DFT results

Crystal  Symmetry  Case  experimental value  Functional  Remark  Result
MnHfF<sub>6</sub>  Fm-3m  -  -  PBE  -  net magnetic moment μ 0.62 Bohr magnetons per atom
WP (tungsten monophosphide)  P-6m2  -  -  PET-OMAD-S (machine-learned potential)  -  E<sub>form</sub> -0.49 eV per atom
hexagonal zinc(II) selenide  -  -  band gap 2.8 eV (wurtzite, 0 K, direct)  GW (G0W0 from PBE)  -  calculated bandgap 2.34 eV
MnFeAgGe  F-43m  -  -  PBE  -  density of states within about 0.2 eV of the Fermi energy 0.469 states/eV per atom; Fermi-surface average of v<sub>F</sub> 5.188 10⁵ m/s; spin polarization around the Fermi energy 8.85 %; maximum local spin moment 3.534 Bohr magnetons
ZrSe<sub>2</sub> (zirconium(IV) selenide)  I4<sub>1</sub>/amd  -  -  SCAN  doubtful: it includes the strain energy of another functional's geometry  ΔE relative to P42/nmc -137.4 meV/atom
SiC  P3m1  -1.5% biaxial strain in the (0001) plane  unstrained SiC (27-layer polytype, R3m): volume 10.34 Å³/atom (diffraction)  PET-OMat-S (machine-learned potential)  -  atomic volume 10.2 Å^3/atom
Re₂S₃Se  Cm, no. 8  -  -  LDA  doubtful: it includes the strain energy of another functional's geometry  E<sub>form</sub> -0.46 eV per atom
MgMnFe<sub>4</sub>O<sub>8</sub>  F-43m  -  -  PBE+U  -  lattice parameter a 8.583 Å